[DFT (LDA)] barium vanadium sulfide (P63/mmc, #194): enthalpy of formation = -1.6 eV atom⁻¹
[MACE-MPA-0 (machine-learned potential)] Ti2ZnMgO6 (R3, #146): enthalpy of formation = -2.8 eV atom⁻¹
[DFT-PBEsol] As3Fe2AlO9 (Cmmm, #65): enthalpy of formation = -1.0 eV atom⁻¹
[DFT-PBEsol] NiHfSi2 (P4/mmm, #123): enthalpy of formation = -0.5 eV atom⁻¹
[PW91] GaAlIn2Sc2N6 (Pm, #6) (remark: doubtful: it includes the strain energy of another functional's geometry): enthalpy of formation = -0.7 eV atom⁻¹
[DFT (LDA)] Ge6SSe2Te3 (C2) (remark: doubtful: it includes the strain energy of another functional's geometry): enthalpy of formation = -0.1 eV atom⁻¹
[DFT-PBE] SnZn3Fe2La2 (Cmcm, #63): enthalpy of formation = -0.2 eV atom⁻¹
[DFT-PBEsol] Ti2MoHfO8 (Cmm2, #35): enthalpy of formation = -2.9 eV atom⁻¹
[AM05] marcasite-type ruthenium diantimonide: enthalpy of formation = -0.3 eV atom⁻¹; vs experiment: formation enthalpy = -50.4 kJ/mol (give or take 0.016, by direct synthesis calorimetry)
[DFT-r2SCAN] Hf2SrBaO6 (Imm2, #44) (remark: doubtful: it includes the strain energy of another functional's geometry): enthalpy of formation = -3.7 eV atom⁻¹
[DFT-r2SCAN] TaWTe4 (P-6m2, #187) (remark: doubtful: it includes the strain energy of another functional's geometry): enthalpy of formation = -0.2 eV atom⁻¹
[r2SCAN+D3(BJ)] GaSr6N5 (P63/mcm, #193): enthalpy of formation = -0.8 eV atom⁻¹